DFT results

Q: What does GGA-PBE give for B20 CoSi [P213] (+1.5% biaxial strain in the (001) plane)?
A: The volume is 11.1 Å³/atom.

Task: estimate the MACE-MPA-0 (machine-learned potential) result for HgZnSeTe [R3m].
Answer: volume 30.2 Å³/atom

Task: estimate the LDA result for TlKTeCl6 [I-4m2, no. 119].
Answer: volume 25.8 Å³/atom

Q: What does r²SCAN give for wurtzite mercuric selenide?
A: The volume is 29.7 Å³/atom.
In experiments on HgSe (F-43m), the volume is 28.15 Å³/atom (diffraction).

Q: What does GFN1-xTB (tight binding) give for AlGa5N6 [P3m1, no. 156] (-2.4% biaxial strain in the (10-10) plane)?
A: The volume is 12.5 Å³/atom.

Task: estimate the vdW-DF-C09 result for KCsTeCl6 [F-43m, no. 216] (+3% biaxial strain in the (111) plane).
Answer: volume 29.0 Å³/atom

Task: estimate the PET-OMAD-S (machine-learned potential) result for TiNbN2 [C2/m] (-0.8% uniaxial strain along [100]).
Answer: volume 9.9 Å³/atom

Task: estimate the EAM (force field) result for NiCo2Fe3 [Cmmm, no. 65].
Answer: volume 11.4 Å³/atom

Task: estimate the r2SCAN+D3(BJ) result for Al2YLaO6 [R32, no. 155] (+3.6% uniaxial strain along [11-20]).
Answer: volume 10.7 Å³/atom

Task: estimate the PET-OMat-S (machine-learned potential) result for Ba2FeSnO6 [P4/mmm] (-0.75% uniaxial strain along [001]).
Answer: volume 13.9 Å³/atom

Q: What does LDA give for HfSi3O8 [P3m1]?
A: The volume is 19.5 Å³/atom.

Task: estimate the LDA result for Si2CO6 [C2] (-1.5% biaxial strain in the (001) plane).
Answer: volume 9.8 Å³/atom

Q: What does GGA-PBE give for SnSc2PbO6 [P4/mmm, no. 123]?
A: The volume is 13.7 Å³/atom.

Q: What does GGA-PBE give for MgPbSSe [P3m1, no. 156]?
A: The volume is 24.1 Å³/atom.

Task: estimate the GGA-PBEsol result for Sr3P4 [Fdd2, no. 43].
Answer: volume 25.2 Å³/atom
As measured, Sr3P4 (Fdd2) has a volume of 25.90 Å³/atom (diffraction).

Q: What does GGA-PBEsol give for dicopper oxide [Pn-3m, no. 224] (-1.2% biaxial strain in the (111) plane)?
A: The volume is 12.8 Å³/atom.
Experimentally, unstrained Cu2O (Pn-3m) has a volume of 12.96 Å³/atom (diffraction).